Computed values

With r2SCAN meta-GGA, we obtain for rhombohedral InZnScO4(11-20) [#160] (film thickness 6.8 Å) an electron affinity (EA) of 3.32 eV.
Calculations on orthorhombic NiPtGeSi(010) [#26] (film thickness 17.9 Å) with r2SCAN meta-GGA yield a vacuum work function of 4.69 eV.
Calculations on the (100) surface of HfTiCSi [Pmn21] (9.1 Å film) with r2SCAN meta-GGA yield a DOS within ~0.2 eV of EF of 0.631 states/eV per atom.
Calculations on a S_I center in a sheet of MgBrI (1/12 substitution) with SevenNet-0 (machine-learned potential) yield a substitutional energy of 0.98 eV.
With PW91, we obtain for orthorhombic ZnMgO2 [#65] an E_mix (ref. ZnO and MgO, both P42/mnm) of -5.186 meV/atom.
With DFT (PBEsol), we obtain for monoclinic HfZrO4 (HZO) [#7] a formation energy per atom of -3.61 eV per atom.
With LAK, we obtain for rhombohedral InAlSnGeO6 [#146] a CBM effective mass of 1.08 m₀.
With DFT-LDA, we obtain for a sheet of orthorhombic GeS [Pnma] (1 layer) a calculated band gap of 1.59 eV. Experiment gives GeS (Pnma) a band gap of 1.6 eV (nanostructure, 60 layers, absorption edge).
With EAM (force field), we obtain for orthorhombic NiCoFe [#44] an atomic volume of 11.2 Å³/atom.
With HSE06@PBE, we obtain for orthorhombic Ge3Si(010) [#44] (H-capped slab of thickness 6.5 Å) a calculated band gap of 1.50 eV.
With DFT-LDA, we obtain for trigonal GaInSe2 [#156] (remark: doubtful: it includes the strain energy of another functional's geometry) a formation energy per atom of -0.47 eV per atom.
Calculations on a Th_i^{0} center in cubic Th3Na [#221] (32-atom cell, Na-rich growth conditions) with SevenNet-l3i5 (machine-learned potential) yield a formation enthalpy of -0.13 eV.
With rev-vdW-DF2, we obtain for MoSeTe [P63mc] a CBM effective mass of 0.53 m₀.
With DFT (PBE), we obtain for the (110) surface of tetragonal CrNbO4 (chromium niobate) [#109] (film thickness 9.4 Å) a surface energy σ of 0.89 J m-2.
With PET-OMat-S (machine-learned potential), we obtain for hexagonal MoZrN2 [#187] (remark: without LO-TO splitting) a highest-frequency Γ mode without LO–TO splitting of 558 cm-1.
With PET-OMat-S (machine-learned potential), we obtain for rock salt niobium monocarbide(001) [#225] (film thickness 13.4 Å) a surface energy σ of 1.10 J m-2. Experimentally, NbC (Fm-3m) has a mean surface energy of 2.35 J/m².